Q: What does PBEsol on HSE06 bands + spin-orbit coupling give for Al2BP2As (I-4m2)?
A: The hole mobility at 300 K (in the basal plane) is 447.2 cm²/(V s), the hole mobility at 300 K (along c) is 392.2 cm²/(V s), the hole mobility at 300 K (in the strained plane, on average) is 447.2 cm²/(V s) and the hole mobility at 300 K (normal to the strained plane) is 392.2 cm²/(V s).

Q: What does OFR2 give for Al7N2P5 (R3m) (remark: doubtful: it includes the strain energy of another functional's geometry)?
A: The formation energy is -0.66 eV/atom.

Q: What does r2SCAN+D3(BJ) give for Sb4Se3 (R-3m)?
A: The formation energy is -0.18 eV/atom.

Task: estimate the PET-MAD-S 1.6+D3(BJ) (machine-learned potential) result for CsSrH2F (P4/mmm).
Answer: formation energy -1.58 eV/atom

Task: estimate the r2SCAN result for Ti5VC3 (P31m).
Answer: density 4.710 g/cm³, mean distance to the nearest neighbour 2.071 Å, lattice constant a 5.244 Å, lattice constant c 4.830 Å and mean distance from the V site to its 3 nearest neighbours 2.030 Å

Q: What does vdW-DF-C09 give for Ir4Ga3Al (P4/mmm)?
A: The density of states within about 0.2 eV of the Fermi level is 0.355 states/eV per atom.

Task: estimate the PET-OMAD-S (machine-learned potential) result for FeB-type titanium monosilicide (remark: without LO-TO splitting).
Answer: highest zone-center phonon frequency 457 cm-1

Task: estimate the PET-OMAD-S (machine-learned potential) result for CdSb2 (Pna21).
Answer: volume 35.1 Å³/atom

Task: estimate the SevenNet-0 (machine-learned potential) result for AlB2-type calcium disilicide.
Answer: volume 20.5 Å³/atom
Measurements on CaSi2 (P-3m1) find a volume of 22.25 Å³/atom (diffraction).

Task: estimate the PBEsol result for Ga3P2As (Pmm2).
Answer: formation energy -0.37 eV/atom

Task: estimate the optB88-vdW result for β-tin (uniaxially strained by +0.5% along [100]).
Answer: volume 30.3 Å³/atom
As measured, unstrained Sn (I41/amd) has a volume of 27.06 Å³/atom (298 K, diffraction).

Q: What does PBEsol give for Ga2SiTe (I-42d) (uniaxially strained by -2% along [001])?
A: The lowest optical phonon at the zone centre (negative if imaginary) is 56.01 cm⁻¹.